r2SCAN+rVV10 gives zinc blende GaN co-doped with 6.25% Mg and 2.08% Mo on the cation sites (unstressed, disorder represented by a single Ga₄₄Mg₃MoN₄₈ quasirandom cell) (remark: not checked against measurements) an a-axis length of 4.508 Å.
PBEsol gives Be/Zr co-doped rocksalt GaN with 4.17% Be and 4.17% Zr on the cation sites (unstressed, disorder represented by a single Ga₄₄Be₂Zr₂N₄₈ quasirandom cell) (remark: not checked against measurements) an a-axis length of 4.241 Å.
PBEsol gives polar orthorhombic (Pca21) HfO2 with Si on 6.25% of the cation sites and Sn on 6.25% of the cation sites (stress-free, one quasi-random Hf28Si2Sn2O64 cell) (remark: not checked against measurements; the polar phase is strongly distorted) an a-axis length of 5.304 Å, a lattice parameter b of 4.987 Å and a unit-cell parameter c of 5.033 Å.
r2SCAN predicts that zinc blende GaN co-doped with 8.33% Ca and 8.33% Sn on the cation sites (unstressed, disorder represented by a single Ga₄₀Ca₄Sn₄N₄₈ quasirandom cell) (remark: not checked against measurements) has an a-axis length of 4.596 Å.
LDA gives layered hexagonal (held flat) GaN with Mg on 8.33% of the cation sites and Zr on 8.33% of the cation sites (clamped to the wurtzite phase's (0001) plane at +2% biaxial strain, one quasi-random Ga40Mg4Zr4N48 cell) (remark: not checked against measurements) an a-axis length of 3.271 Å and a unit-cell parameter c of 4.763 Å.
PBEsol gives perovskite (SrTiO₃)_8 containing 4 substitutional Ba at Sr positions (one quasi-random cell, (111) film clamped to the lattice of SrRuO3, space group Cc, pseudocubic axes a ≤ b ≤ c) (remark: not checked against measurements; for one orientation of the dopants) a unit-cell dimension a of 3.921 Å, a b of 3.921 Å, a c-axis length of 3.924 Å, a unit-cell volume per formula unit (V/Z) of 60.32 Å^3, a mean metal–anion–metal bridging angle between octahedra of 174.5 ° and a max. cell-angle deviation from 90° of 0.7 °.
PBEsol gives ZnO in P6₃mc, no. 186 (hexagonal wurtzite, hydrostatic pressure held at 4 GPa) a unit cell dimension a of 3.203 Å and a c-axis length of 5.171 Å.
PBEsol gives perovskite SrHfO3 with 2 Er for Hf and 1 O vacancy in 8 formula units (lowest arrangement found, stress-free, space group Pm, pseudocubic axes a ≤ b ≤ c) (remark: not checked against measurements) a unit-cell dimension a of 4.080 Å, a b of 4.108 Å, a c-axis length of 4.116 Å, a unit-cell volume per formula unit (V/Z) of 68.99 Å^3, a mean metal–anion–metal bridging angle between octahedra of 154.7 ° and a max. cell-angle deviation from 90° of 0.6 °.
r2SCAN+rVV10 predicts that zinc blende GaN co-doped with 4.17% Mg and 4.17% Sn on the cation sites (unstressed, disorder represented by a single Ga₄₄Mg₂Sn₂N₄₈ quasirandom cell) (remark: not checked against measurements) has an a-axis length of 4.516 Å.
LDA gives PbTiO₃ crystallized in a perovskite lattice ((110)-oriented film under 0% biaxial strain, space group P1, pseudocubic setting with a ≤ b) (remark: not checked against measurements) a unit-cell dimension a of 3.850 Å, a b of 3.996 Å, a c-axis length of 3.923 Å, a unit-cell volume per formula unit (V/Z) of 60.35 Å^3, a mean metal–anion–metal bridging angle between octahedra of 168.6 ° and a max. cell-angle deviation from 90° of 0.2 °.
LDA predicts that Ga-substituted rutile TiO₂ with interstitial lithium (16-f.u. supercell, 1 Ga_Ti, 1 Li_i) (lowest in energy of the arrangements tried, relaxed to σij = 0, Cm space group, indexed on the ideal rutile cell with a ≤ b) (remark: not checked against measurements; the rutile cell can't hold a distortion that may lower it) has a unit-cell dimension a of 4.541 Å, a b of 4.607 Å, a c-axis length of 2.916 Å, a unit-cell volume per formula unit (V/Z) of 30.50 Å^3 and a max. cell-angle deviation from 90° of 0.3 °.
r2SCAN+rVV10 predicts that h-BN-like AlN with 6.25% Hf and 2.08% compensating vacancies on the cation sublattice, constrained to be planar (pinned to the wurtzite polymorph's (0001) surface mesh, biaxial in-plane strain of -3%, cation disorder from a single Al₄₄Hf₃N₄₈ SQS) (remark: not checked against measurements) has an a-axis length of 3.044 Å and a unit-cell parameter c of 4.702 Å.
r2SCAN+rVV10 gives BaZrO₃ (perovskite, 8 f.u.) with Al-for-Zr substitution (×2) and O vacancy (×1) (energetically lowest arrangement found, zero-stress geometry, Amm2, pseudocubic a ≤ b ≤ c (a shortest, c longest)) (remark: not checked against measurements; its symmetry isn't settled) a unit-cell dimension a of 4.105 Å, a b of 4.105 Å, a c-axis length of 4.182 Å, a unit-cell volume per formula unit (V/Z) of 70.48 Å^3 and a mean metal–anion–metal bridging angle between octahedra of 175.4 °.
LDA gives Al₀.₇₅Sc₀.₂₅N with dual cation substitution by Zn (8.33%) and Ti (8.33%) in the layered-hexagonal (h-BN-type) phase, layers held planar (unstressed, disorder represented by a single Al₂₈Sc₁₂Ti₄Zn₄N₄₈ quasirandom cell) (remark: not checked against measurements) an a-axis length of 3.395 Å and a unit-cell parameter c of 4.251 Å.
r2SCAN gives GaSb in F-43m (under a constant hydrostatic pressure of 4 GPa) a unit cell dimension a of 6.005 Å. In the lab, GaSb (zincblende, F-43m) at ambient pressure shows a = 6.096 Å (300 K).
r2SCAN gives Sn-substituted Pca2₁ ZrO₂, 6.25% of cation sites ((111) thin film under -2% biaxial strain, one quasirandom Zr₃₀Sn₂O₆₄ supercell) (remark: not checked against measurements) an a-axis length of 5.245 Å, a lattice parameter b of 5.030 Å and a unit-cell parameter c of 5.063 Å.